DFT results

At the r²SCAN+D3(BJ)-ATM+SOC level, Zn substituting for Ga in Sc4Au2CuGa [R-3m] (1 in 4) shows a DOS near E_F (about ±0.4 eV) of 0.658 states/eV per atom.
At the optB88-vdW level, GaAlY4Ca2O2 [I4/mmm] shows a calculated bandgap energy of 0.00 eV.
According to DFT-HSE06, a substitutional Ga impurity at the Si site (next to 6 Co, 1 Mo and 6 Si) in Co3MoSi4 [R3] (substituted fraction x = 1/16) (remark: doubtful: it includes the strain energy of another functional's geometry) has an energy of substitution of 0.78 eV.
At the vdW-DF2 level, neutral Li at an interstitial site in AlGa5In2P8 [P3m1] (48-site supercell, all Δμ = 0 relative to the elemental phases) (remark: doubtful: it includes the strain energy of another functional's geometry) shows a ΔE_f of 0.85 eV.
According to HSE12s, Mo substituting for Zr in Zr3Ti3Sn2Si [P-62m] (1 in 9) has a DOS near E_F (about ±0.4 eV) of 0.379 states/eV per atom.
At the DFT-r2SCAN level, In3Mg4 [P6_3/m] shows a calculated bandgap energy of 0.00 eV.
At the DFT-r2SCAN level, an isolated sheet of GeTiSe3 [R-3] (thickness 1 layer) shows a calculated bandgap energy of 0.00 eV.
According to DFT-PBEsol, a neutral Ge vacancy defect (next to 2 Ge, 2 Mo and 2 Ti) in Mo3TiGe7Si [Pm] (24-site supercell, all Δμ = 0 relative to the elemental phases) has a ΔE_f of 2.86 eV.
At the DFT-r2SCAN level, Sn2MnMg3Br18 [P-1] shows a magnetic moment per atom of 0.12 Bohr magnetons per atom.
According to DFT-PBEsol, a (100)-oriented surface of AlPt2ScCa [I-4m2] (t_film = 10.4 Å) has a surface energy σ of 1.24 J m⁻².
According to DFT-HSE06, a neutral P vacancy defect (site 1 of 4) in AlInPSb [Cm] (32-site supercell, all Δμ = 0 relative to the elemental phases) (remark: doubtful: it includes the strain energy of another functional's geometry) has a ΔE_f of 2.74 eV.
At the HSEsol level, a sheet of P [P-3m1] (3 layers) shows a calculated minimum vertical band gap of 2.295 eV. Experimentally, P (puckered black phosphorus monolayer, Cmce) has a band gap of 2.2 eV (monolayer).